Li3As (Fm-3m): calculated and measured properties

Lattice constant a
- calculated, DFT (PBE): 6.154 Å
- calculated, DFT (PBEsol): 6.078 Å
- experiment: 6.214 Å (powder X-ray diffraction)